Within DFT-PBEsol, MgYNO [P4/mmm] is found to have a bulk modulus B$_0$ of 158 GPa.
Sc$_2$N [P$\bar{3}$m1] was studied in hybrid DFT (HSE06), where its min. optical phonon freq. at Γ (imag. as negative) equals 207.7 cm^-1.
Mg$_5$SSe$_4$ [Immm] (P = 2 GPa) was studied in hybrid DFT (HSE06), where its theoretical minimum direct band gap equals 2.774 eV.
Within PET-OMAD-S (machine-learned potential), Ba2LaNbO6 [I4/m] (-0.8% uniaxial strain along [100]) is found to have a strain energy per atom of 0.274 meV/atom and a tension-positive uniaxial stress of -0.678 GPa.
Rb$_2$MnGeS$_4$ [I$\bar{4}$2m] was studied in DFT-PBEsol, where its net spin moment equals 0.00 μB per atom.
Within DFT-PBEsol, Pb3CdSn2S6 [C2/m] (remark: without LO-TO splitting) is found to have an ω$_{max}$(Γ) of 242 cm^-1.
When KAlO2 (Pbca) is measured, the volume is 14.35 Å³/atom (300 K, diffraction). KAlO$_2$ [C2] was studied in DFT-PBEsol, where its average volume per atom equals 19.1 Å3/atom.
Mn$_2$Pt$_3$ [I4/mmm] was studied in OFR2 (remark: not the ground state), where its average volume per atom equals 14.7 Å3/atom.
ScSb$_3$STe$_5$ [R3m] was studied in optB88-vdW (remark: doubtful: the gap is so narrow that the bands may be inverted), where its hole conductivity effective mass (directional harmonic mean) equals 0.077 m_e.
L12 CrPt$_3$ ((110) in-plane biaxial strain of +2.25%) was studied in DFT (r2SCAN), where its density ρ equals 17.40 g/cc, its average nearest-neighbor distance equals 2.709 Å, its minimum first-shell coordination distance d$_{min}$ of Pt equals 2.709 Å, its largest Pt–ligand distance in the first coordination shell equals 2.817 Å and its lattice strain Δd/d$_0$ of the (110) planes equals -1.666 %.
Na$_2$TlInI$_4$ [P2/m] was studied in DFT (r2SCAN), where its cell parameter a equals 8.164 Å, its b lattice parameter equals 4.716 Å, its unit-cell parameter c equals 8.454 Å, its density ρ equals 4.704 g/cc, its average nearest-neighbor distance equals 3.319 Å and its cell angle beta (conventional cell) equals 108.8 °.
Within DFT-PBEsol, Sc$_3$AlIr$_4$ [Im$\bar{3}$m] is found to have an average volume per atom of 15.5 Å3/atom.
Within DFT (LDA), CsZn4P2As [#123] is found to have an average volume per atom of 20.7 Å3/atom.
BaAuSi [P$\bar{6}$m2] was studied in PET-OMat-S (machine-learned potential), where its ΔE$_f$ equals -0.59 eV atom⁻¹.
Within AM05, SrAg$_2$PbCl$_6$ [R$\bar{3}$] (P = 1.5 GPa) is found to have a theoretical minimum direct band gap of 3.355 eV.
Within DFT (r2SCAN), TiMnGa2 [P4/mmm] (remark: doubtful) is found to have an average volume per atom of 14.8 Å3/atom.
TiSnS$_4$ [P3m1] was studied in r2SCAN+rVV10, where its average electron effective mass equals 0.90 m_e.
Mg$_4$AsSe$_2$Cl [I4/mmm] was studied in DFT (r2SCAN), where its hole conductivity effective mass (directional harmonic mean) equals 0.572 m_e and its highest zone-center phonon frequency of the computed cell equals 282.6 cm^-1.
Within DFT-PBEsol, ScMoN$_3$ [Ama2] ((100) in-plane biaxial strain of +3%) is found to have an average volume per atom of 13.3 Å3/atom.
GaAl$_2$As$_3$ [C222] was studied in WC, where its theoretical electronic band gap equals 1.20 eV.
Within CAM-B3LYP, ScInW$_2$O$_8$ [P$\bar{3}$m1] (P = 2 GPa) is found to have a theoretical electronic band gap of 6.96 eV.
orthorhombic ZnSiN$_2$ was studied in vdW-DF2, where its ΔE$_f$ equals -0.74 eV atom⁻¹.
Within SevenNet-l3i5 (machine-learned potential), Ti$_3$TaCN$_3$ [P4/mmm] is found to have a G$_{Hill}$ of 136.6 GPa, a VRH-averaged elastic modulus E of 350.7 GPa, a single-crystal elastic constant C11 of 507.2 GPa, a single-crystal elastic constant C12 of 159.6 GPa, a single-crystal elastic constant C13 of 144.3 GPa and a single-crystal elastic constant C33 of 523.7 GPa.
In the lab, unstrained CoAs2 (P21/c) shows a band gap of 0.35 eV (thermal gap, approximate). CoAs2 [P21/c] (+1% uniaxial strain along [010], other dimensions held) was studied in LC-ωPBE, where its theoretical minimum direct band gap equals 3.856 eV.